crystal	space group	case	method	remark	calculated band-gap energy [eV]	experiment
ZrHf3O8	Amm2, orthorhombic	uniaxial strain ∥ [001]: -1%	HSE06@PBE	-	6.36	-
Ti3N2P2	P21/m, monoclinic	-	HSE06	-	0.00	-
AgGaSeS	I212121	-1% biaxial strain in the (001) plane	r²SCAN	-	1.22	AgGaSeS (alloy, I-42d): band gap 2.33 eV (nanostructure, UV-vis absorption edge extrapolation)
Ti3SiC4	P-43m	-	PBEsol	-	0.65	-
HfZrTiN3	P3m1	+1.6% uniaxial strain along [11-20]	AM05	-	0.00	-
RuFe	P4/mmm, tetragonal	+1% [100] uniaxial strain, lateral dimensions fixed	PBE	doubtful	0.00	-
Ca2SbVO6	I4/m, tetragonal	-	LDA	-	0.00	-
alpha-NaFeO2-type potassium bismuth sulfide	-	-	PBEsol0	-	2.67	band gap 1.55 eV (powder, diffuse reflectance)
GaN	P63/mmc	at 6 GPa	HSE06@PBE	-	2.32	GaN (wurtzite, P63mc) at ambient pressure: band gap 3.5 eV (300 K)
RbHClF	Ima2	on the lattice of CsHClF	PBEsol	-	4.79	-
SnSe2	-	sheet, +1% biaxial strain in its plane	PBE	-	0.82	-
Cu3Au-type Ir3Ta	-	-	PW91	-	0.00	-
MnFe2	P-3m1	-3% biaxial strain in the (0001) plane, other dimensions held	PBEsol	-	0.00	-
HfSSe	P3m1, trigonal	+3% biaxial (0001) strain at constant perpendicular cell length	LDA	-	0.64	-
SrYZnTaO6	F-43m	-	r²SCAN	-	3.11	-
In3AlP2N2	Imm2	-	RPBE	-	0.00	-